According to HSE06@PBE, ZrO2 (space group Pca21) (+1% biaxial strain in the (100) plane) has a theoretical band gap of 5.74 eV. Experiment gives unstrained ZrO2 (P21/c) a band gap of 5.5 eV.
At the GGA-PBE level, FeNi6V (space group Cmmm) shows a theoretical band gap of 0.00 eV.
At the LDA level, natrite (CNa2O3) (under biaxial strain of +2.4% in the (001) plane, other dimensions fixed) shows a theoretical band gap of 4.04 eV.
At the LDA level, MoNa2O6Ti (space group R3) (under biaxial strain of +3% in the (0001) plane, other dimensions fixed) shows a theoretical band gap of 1.80 eV.
According to LDA, antiperovskite NSbSr3 (space group Pm-3m) (remark: doubtful: the gap is so narrow that the bands may be crossed or inverted) has a theoretical band gap of 0.05 eV. Experiment gives it a band gap of 1.15 eV (powder, diffuse reflectance).
According to HSE03, GeMoO6Sr (space group P312) has a theoretical band gap of 2.94 eV.
At the GGA-PBE level, PbCd6S7 (space group R3m) shows a theoretical band gap of 1.09 eV.
At the HSE06@PBE level, strontiofluorite (F2Sr) shows a theoretical band gap of 9.16 eV.